DFT results

Crystal  Space group  System  Functional  Remark  Result  experiment
USn3  Pm-3m  (111) surface, 7.9 Å film  LDA  not the ground state; doubtful  work function φ 4.17 eV  -
GdY3Sc4O12  Pm  -  SevenNet-l3i5+D3(BJ) (machine-learned potential)  -  formation enthalpy -3.63 eV atom⁻¹  -
ordered In0.25Ga0.75P0.75Sb0.25  Pm  -  MACE-MPA-0+D3(BJ) (machine-learned potential)  -  Voigt–Reuss–Hill shear modulus 31.53 GPa; VRH-averaged elastic modulus E 81.89 GPa; Poisson's ratio (Hill) 0.299; Vickers hardness predicted by an empirical model 4.761 GPa; polycrystalline longitudinal sound velocity 4.824 km s⁻¹; polycrystalline transverse sound velocity 2.584 km s⁻¹  -
Ca4Bi3SbO14  C2/m  -  r2SCAN  -  CBM effective mass 0.32 m0  -
MnCu3Al4  P4/mmm  (110)-oriented surface, 4.1 Å film  PBEsol  -  work function φ 4.57 eV  -
rhombohedral Bi  R-3m  potassium on a lattice site (K_Bi), 1 in 32  r²SCAN+SOC  -  DOS near E_F (about ±0.4 eV) 0.292 states/eV per atom  -
Ba2SiO2S2  P21/m  -  HSE12s  -  computed min. direct gap 4.492 eV  -
LaAl2Ge2  P-3m1  (11-20)-oriented surface, 6.4 Å film  LDA  doubtful: it includes the strain energy of another functional's geometry  specific surface energy 1.06 J/m^2  -
WTaAs3  C2/m  (100)-oriented surface, 11.0 Å film  vdW-DF3-opt1  -  work function φ 5.00 eV  -
Co2ZnAl3  P4/mmm  (101)-oriented surface, 10.9 Å film  HSE06  doubtful  work function φ 4.05 eV  -
Ru4Cu3Al7  P4/mmm  -  HSE12s  -  elastic stiffness c33 254.6 GPa; elastic stiffness c44 108.3 GPa; Poisson's ratio (Hill) 0.251  -
CoPSe  P21/c  (100)-oriented surface, 11.1 Å film  PBEsol  -  specific surface energy 0.71 J/m^2  -
Sn5Si2Ge7  R3m  neutral Ge vacancy (site 4 of 7), 42-atom cell  HISS  -  DOS near E_F (about ±0.4 eV) 0.144 states/eV per atom  -
cubic perovskite BaMoO3  Pm-3m  cerium substitutional on barium (Ce_Ba), 25% Ce  PBEsol  -  DOS near E_F (about ±0.4 eV) 0.828 states/eV per atom; spin polarization near E_F 40.92 %; maximum spin magnetic moment on a single atom 0.883 μ_B  -
ordered Mg0.5Zn0.5O  Cmmm  chlorine substitutional on oxygen (Cl_O) (site 3 of 4), 1 in 12  r²SCAN+D3(BJ)  -  ΔE_sub 5.40 eV  -
ZrTa2WC4  R3m  (11-20) surface, 4.7 Å film  r2SCAN  -  average nearest-neighbor distance ⟨d_NN⟩ 2.137 Å; film thickness (nucleus to nucleus) 3.217 Å; minimum atomic pair distance r_min 2.067 Å  -
Hf2TiVTe8  C2/m  -  r²SCAN+D3(BJ)  -  density 7.197 g/cm³; average nearest-neighbor distance ⟨d_NN⟩ 2.808 Å; lattice parameter along the a axis 27.17 Å; length of lattice vector b 3.852 Å; lattice parameter c 6.718 Å; β (conventional cell) 104.3 deg  -
Bi2SSe2  R3m  sheet, 2 layers  LDA  doubtful  electron affinity χ 5.93 eV  -
Ba2UMnO6  Fm-3m  neutral manganese vacancy defect (Vac_Mn), 40-atom cell  r2SCAN  -  net spin magnetisation per cell 13 μ_B; maximum spin magnetic moment on a single atom 3.613 μ_B  -
In13Bi3  Amm2  neutral interstitial hydrogen (H_i), 32-atom cell  HSE06  -  DOS near E_F (about ±0.4 eV) 0.408 states/eV per atom  -
wolframite-type MgWO4  P2/c  (001) surface, 4.9 Å film  PBE0@PBE  -  computed energy band gap 7.03 eV  bulk MgWO4 (P2/c): band gap = 4.95 eV (77 K, excitation threshold of thermally stimulated luminescence)
FeSeS  P21/c  (010) surface, 13.8 Å film  r2SCAN  -  electron affinity χ 4.74 eV  -
VWMoGe6  Fmm2  (100)-oriented surface, 7.0 Å film  MS0  -  computed energy band gap 0.00 eV  -
TiNi2Si6  P-3m1  (10-10)-oriented surface, 6.4 Å film  r2SCAN  -  average nearest-neighbor distance ⟨d_NN⟩ 2.316 Å; film thickness (nucleus to nucleus) 5.280 Å; minimum atomic pair distance r_min 2.214 Å  -
cubic antiperovskite PdCu3N  -  sulfur substitutional on nitrogen (S_N), 1 in 8  r2SCAN  -  DOS near E_F (about ±0.4 eV) 0.150 states/eV per atom  -
BaMnRhP2  I-4m2  (100)-oriented surface, 5.9 Å film  SOGGA  -  DOS near E_F (about ±0.2 eV) 0.691 states/eV per atom; spin polarization near E_F -10.07 %; maximum spin magnetic moment on a single atom 2.878 μ_B  -
gamma′-TaCo3  -  chromium substitutional on tantalum (Cr_Ta), 1 in 8  PBEsol  -  ΔE_sub 1.27 eV  -
TaNbGe  Pnma  (001)-oriented surface, 4.2 Å film  BEEF-vdW  -  DOS near E_F (about ±0.2 eV) 0.599 states/eV per atom  -
Fe3Co4Ge  P4/mmm  Cu substituting for Co, 1 in 16  PBEsol  -  DOS near E_F (about ±0.4 eV) 0.860 states/eV per atom; spin polarization near E_F -54.87 %; net spin magnetisation per cell 55.1 μ_B; maximum spin magnetic moment on a single atom 2.810 μ_B  -
Fr2NbBr6  Fm-3m  (110)-oriented surface, 7.6 Å film  HSE06  -  work function φ 4.38 eV  -
ScRh4Ga3  R-3m  neutral gallium vacancy defect (Vac_Ga) (14-fold site), 32-atom cell, from the pure elements  r2SCAN  -  formation energy E_f 2.12 eV  -
MgBe2N2  P-3m1  (10-11)-oriented surface, 13.6 Å film  PBEsol+D3  doubtful: it includes the strain energy of another functional's geometry  specific surface energy 2.03 J/m^2  -